Simulation summary

GGA-PBEsol run on Hf2SeTe7W2 (P3m1) finished: DOS near E_F (about ±0.4 eV) = 0.380 states/eV per atom
GGA-PBEsol run on Si5Sn (P-6m2), in the unit cell of GeSi5 finished: calculated band gap = 0.00 eV
GGA-PBEsol run on SnPtSe4, sheet, +2.4% biaxial strain in its plane finished: CBM depth below vacuum = 4.70 eV
PBE0@PBE run on AlGa3O6 (Cm) finished: calculated direct gap E_g,dir = 5.240 eV; vs experimental value: Al0.5Ga1.5O3 (alloy, monoclinic beta, C2/m): band gap = 5.15 eV (film, XPS energy loss onset)
PBE+U run on Co2F3O (Imma) finished: lattice parameter a = 6.253 Å, b = 6.827 Å, c-axis lattice parameter = 6.379 Å
GGA-PBEsol run on AlCo2Mo (P4/mmm), in the unit cell of TiCo2Al finished: magnetization M = 0.70 μB/atom
GGA-PBEsol run on BiLi2NbO6 (R-3), biaxially strained by -3% in the (11-20) plane, cell otherwise fixed finished: average nearest-neighbour interatomic distance = 1.905 Å, smallest first-neighbour distance of oxygen = 1.874 Å, longest O–neighbour distance in the first coordination sphere = 2.082 Å
MACE-MPA-0 (machine-learned potential) run on Ge3Pb4Sn5 (P3m1) finished: mean atomic volume = 34.7 Å³ per atom
GLLB-SC run on C6GeSi5 (P3m1) finished: direction-averaged hole mass m_h (harmonic mean) = 0.693 m_e
PET-OMat-S (machine-learned potential) run on CsCl-type CuZr, biaxially strained by +3% in the (111) plane, cell otherwise fixed finished: total energy per atom referenced to zero strain = 23.29 meV atom⁻¹, average in-plane stress (σ_xx + σ_yy)/2 (tensile > 0) = 6.720 GPa
PET-MAD-S 1.6+D3(BJ) (machine-learned potential) run on Pb2ZrTiO6 (lead zirconate titanate 50/50) (P4mm), (110) plane strained biaxially by -3.6% finished: total energy per atom referenced to zero strain = 26.60 meV atom⁻¹, average in-plane stress (σ_xx + σ_yy)/2 (tensile > 0) = -9.824 GPa
GFN1-xTB (tight binding) run on MoS2Se2W (P-6m2), -1% [1-100] uniaxial strain (remark: doubtful: it relaxed to a cell whose proportions differ from the given one's by over 8%) finished: direction-averaged hole mass m_h (harmonic mean) = 1.092 m_e, total energy per atom referenced to zero strain = 0.939 meV atom⁻¹, longitudinal stress in uniaxial tension (+) or compression (−) = -1.646 GPa
GGA-PBEsol run on MnFeCoNi (Pmm2), -0.8% uniaxial strain along [100] finished: magnetization M = 0.00 μB/atom; vs experimental value: unstrained MnFeCoNi (fcc, Fm-3m): saturation moment per atom = 0.19 μB (as-cast, not at 0 K)
GW (G0W0@PBE) run on AlInN2 (P3m1), +1% [0001] uniaxial strain finished: calculated direct gap E_g,dir = 1.785 eV; vs experimental value: Al0.5In0.5N (alloy, wurtzite, P63mc): optical gap = 2.56 eV (film, sputtered on sapphire, degenerate n-type 10^20-10^21 cm-3, Burstein-Moss shifted)
optB88-vdW run on Pd2TeSe3 (Pc), -4.5% biaxial strain in the (001) plane, other dimensions held finished: DOS near E_F (about ±0.4 eV) = 0.541 states/eV per atom
GGA-PBEsol run on CdO4Zn3, free-standing 2D crystal finished: average nearest-neighbour interatomic distance = 1.980 Å, geometric thickness (center to center of the outermost atoms) = 1.249 Å, lattice parameter a = 4.084 Å, b = 7.564 Å, avg. NN distance at the Zn site (4 neighbors) = 2.027 Å